DFT results

Crystal, Space group, Case, Theory, Remark, Average volume per atom [Å³/atom], measured
rhombohedral Bi2Te3, R-3m, -, r²SCAN+D3(BJ), -, 35.0, volume = 33.87 Å³/atom (diffraction)
Fe2CoPtNi2, "P4mm, #99", -0.8% (110) biaxial strain, r²SCAN+rVV10, -, 11.8, -
TaZr3C2N2, "Cmmm, #65", -, PET-OMAD-S (machine-learned potential), -, 11.8, -
TaPd, P4/mmm, -, EAM (force field), doubtful: it relaxed to a cell whose proportions differ from the given one's by over 8%, 16.7, -
SnSi4Ge2C, "Cm, #8", -1.5% (001) biaxial strain, DFT-LDA, -, 18.3, -
CaBi2HfO6, "R3, #146", -3.6% (0001) biaxial strain, BEEF-vdW, -, 14.9, -
Hf3Mo2Pd, "P4/mmm, #123", -, GGA-PBEsol, -, 17.7, -
SrZn3S4, "P4/mmm, #123", -, r²SCAN+D3(BJ), -, 19.3, -
Al6GaP3As4, R3m, -, GGA-PBEsol, -, 21.8, -
Cs3Li3P2, "R-3m, #166", -, PBEsol+D3, -, 29.7, -
Cd4S3Se, "P3m1, #156", -, PET-MAD-S 1.6 (machine-learned potential), -, 26.2, -
delafossite CuGaO2, "R-3m, #166", +1% (10-10) biaxial strain, r²SCAN, -, 11.0, unstrained CuGaO2 (R-3m): volume = 11.32 Å³/atom (diffraction)
BaRuRhP2, "I-4m2, #119", -, r²SCAN, -, 19.9, -
RbKPdC2, "P3m1, #156", -, DFT-LDA, -, 23.2, -
CdAs2, "I4122, #98", -1.5% (110) biaxial strain, r²SCAN, -, 24.9, -
Fr2NaGaCl3F3, "Fmm2, #42", -, GGA-PBEsol, -, 24.0, -
Hf4ZnSnC2, P-6m2, -, SevenNet-l3i5 (machine-learned potential), -, 17.0, -
AsP, "P-3m1, #164", -, HSE06+D3(BJ), doubtful: it relaxed to a cell whose proportions differ from the given one's by over 8%, 20.2, -
MoP2, C2/m, +3% biaxial strain in the (001) plane, HISS, -, 14.7, -
TiSn2Se6, "C2/m, #12", -3% (001) biaxial strain, r²SCAN+rVV10, -, 24.3, -
Rb2AuCuSe2, "C2/m, #12", +1% strain applied along the [100] axis, GGA-PBEsol, -, 33.6, -
La2AgAu, Amm2, -, GGA-PBEsol, -, 26.9, -
ZrVSn, "I4/mmm, #139", -, SevenNet-0 (machine-learned potential), doubtful: it relaxed to a cell whose proportions differ from the given one's by over 8%, 20.5, -
MgZn4SeTe4, "R3m, #160", under 2 GPa pressure, GGA-PBEsol, -, 26.7, -
FrAgCu2Te2, "C2/m, #12", -, r²SCAN, -, 37.1, -
Pd4Pt2Ge3, "Amm2, #38", -, GGA-PBEsol, -, 14.9, -
SrHgSn, "P63mc, #186", +1% strain applied along the [0001] axis, BEEF-vdW, -, 31.2, -
Ta3Nb3As3Sb2P, "C2, #5", -, r²SCAN, -, 18.5, -
Ca2MgAl3, "R-3m, #166", -, GGA-PBEsol, -, 22.3, -
Ta2Li, "P21/m, #11", under 10 GPa pressure, r²SCAN+SOC, -, 16.0, -
CaLaAgSeTe2, "Cmcm, #63", -, GGA-PBEsol, -, 28.1, -
Sb2S2Se, "R-3m, #166", -, PET-MAD-S 1.6+D3(BJ) (machine-learned potential), -, 25.1, -